Compound, Symmetry, System, Functional, Remark, Result, observed
tetragonal AlInAg2Pt2Ti2, "P-4m2, tetragonal", -, MACE-MPA-0 (machine-learned potential), -, bulk modulus K 138 GPa, -
monoclinic hafnium trisulphide, "P2_1/m, monoclinic", -, HSE06+D3, -, volume per atom 20.6 Å^3/atom, -
Rb2InBiBrCl5, P1, -, PBEsol, -, directionally averaged hole effective mass (harmonic mean) 0.282 m0; Voigt–Reuss–Hill shear modulus 4.88 GPa; E_VRH 13.29 GPa; largest normal-mode wavenumber at the simulation cell's Brillouin-zone center 230.0 1/cm; mixing enthalpy with respect to R3 Rb2InBiCl6 and R3 Rb2InBiBr6 -0.281 meV atom⁻¹; Poisson's ratio (Voigt–Reuss–Hill average) 0.361, -
tetragonal GaAg2EuGe, "I4mm, tetragonal", -, r²SCAN, -, elastic stiffness c13 62.68 GPa; elastic stiffness c33 113.5 GPa; elastic stiffness c44 36.61 GPa; maximum spin magnetic moment on a single atom 6.832 μ_B; Poisson's ratio (Voigt–Reuss–Hill average) 0.307; longitudinal acoustic velocity (polycrystalline average) 3.757 km/s, -
tetragonal RuMoBaAs2, "I-4m2, tetragonal", -, PBEsol, -, volume per atom 21.3 Å^3/atom, -
orthorhombic Pt2Ir, "Immm, orthorhombic", -, r2SCAN+rVV10, -, volume per atom 14.8 Å^3/atom, -
cubic Rh2Nb, "Fd-3m, cubic", -, HSE12, -, DOS within ~0.2 eV of EF 1.032 states/eV per atom, -
tetragonal BaLiSH, "P4/nmm, tetragonal", -, MACE-MPA-0 (machine-learned potential), without LO-TO splitting, highest Γ-point phonon frequency 717 1/cm, -
tetragonal Li5PS, "P4/mmm, tetragonal", uniaxial strain ∥ [001]: -0.8%, r2SCAN+D3(BJ)-ATM, -, "strain energy per atom 0.178 meV atom⁻¹; uniaxial stress (+ tensile, − compressive) -0.522 GPa", -
rhombohedral CaB2SnO6, "R-3c, rhombohedral", -, HSE06, -, E_form -2.49 eV/atom, -
triclinic CdMgSi2Sb3As, "P1, triclinic", -, PET-OMAD-S (machine-learned potential), -, bulk modulus K 50 GPa, -
hexagonal RhKO2, "P6_3/mmc, hexagonal", -, PBEsol, -, bulk modulus K 126 GPa, -
tetragonal TiHf2SiO8, "I-4m2, tetragonal", at 3 GPa, GLLB-SC, -, calculated VBM–CBM gap 6.38 eV, -
tetragonal Ga4Ti2Lu, "I4/mmm, tetragonal", uniaxial strain ∥ [001]: +1.2%, rMS-RPBEl, -, volume per atom 17.5 Å^3/atom, -
In2GaTe3, P-3m1, -, HSE06, doubtful: it includes the strain energy of another functional's geometry, E_form -0.30 eV/atom, -
hexagonal NiBaSe3, "P6_3/mmc, hexagonal", -, r²SCAN, -, E_form -1.03 eV/atom, -
rhombohedral hafnium indium carbide, "R-3m, rhombohedral", -, LDA, -, DOS within ~0.2 eV of EF 0.237 states/eV per atom; average Fermi velocity 6.242 10⁵ m/s, -
LuMn2O6, P-31m, -, PBEsol, -, shear sound speed (polycrystalline) 3.454 km/s; Debye temperature from elastic wave velocities 522.3 K, -
tetragonal zinc diphosphide, "I4_122, tetragonal", -, PET-MAD-S 1.6 (machine-learned potential), -, volume per atom 18.6 Å^3/atom, ZnP2 (P41212): volume = 19.99 Å³/atom (diffraction)
rhombohedral ordered In0.2Ga0.8Sb, "R3m, rhombohedral", at 3 GPa, r²SCAN, -, calculated lowest direct bandgap 0.360 eV, -
monoclinic InAgCu, "Cc, monoclinic", -, PBEsol, -, calculated VBM–CBM gap 0.00 eV, -
rhombohedral GaTi2N, "R-3m, rhombohedral", -, PET-OMat-S (machine-learned potential), -, volume per atom 13.2 Å^3/atom, -
monoclinic PtSrBaBr, "P2_1/m, monoclinic", at the lattice parameters of BaSrPtI, PBEsol, without LO-TO splitting, highest Γ-point phonon frequency 127 1/cm, -
Zr6In2N, Fm-3m, -, r²SCAN, -, volume per atom 20.3 Å^3/atom, -